* Sn₄CdHgSe₂Te₄ (space group #5): LDA electronic density of states near the Fermi level (within about 0.4 eV) 0.334 states/eV per atom
* CePd₂Ge₂ (space group #139): PBEsol electronic density of states near the Fermi level (within about 0.4 eV) 2.072 states/eV per atom, DOS spin polarization near EF 38.21 %, largest local magnetic moment (spin contribution) 0.501 μ_B [experiment: ordered moment 0.85 μB (ThCr2Si2-type tetragonal, powder, for Ce, 1.8 K, neutron diffraction)]
* VMo₄ (space group #12): WC electronic density of states near the Fermi level (within about 0.2 eV) 0.543 states/eV per atom
* Ru2PtNiAl4 (space group R-3m), (11-20) surface, 10.5 Å film: HSE03 E_vac − EF 4.9 eV
* SrReF₆ (space group #225): PBEsol Poisson's ratio from the Hill-averaged bulk and shear moduli 0.343
* Sn4GeSSe9 (space group Cm): r²SCAN+D3(BJ) calculated band gap Eg 0.6 eV
* delta-MoN (space group P63mc), Re substituting for Mo (site 1 of 2), 1 in 16: HSE06 electronic density of states near the Fermi level (within about 0.4 eV) 0.258 states/eV per atom
* WRuCu₂Al₆ (space group #38), (010) facet, 4.3 Å thick film: r2SCAN E_vac − EF 4.3 eV
* ZrF₄ (space group #68), freestanding sheet, 3 monolayers: EV93 EA 3.6 eV
* Y8Ti, (100) film, about 10 Å thick ({110} on the underlying cubic axes): LDA E_vac − EF 3.2 eV
* Ag₃Zn₃Al (space group #176), Zn_Al× center, 28-atom simulation cell, with respect to the elemental phases: PBEsol formation energy 0.1 eV
* TiPt₂Ga (space group #194), (10-10) facet, 10.9 Å thick film: PET-OMat-S (machine-learned potential) surface energy 1.9 J/m²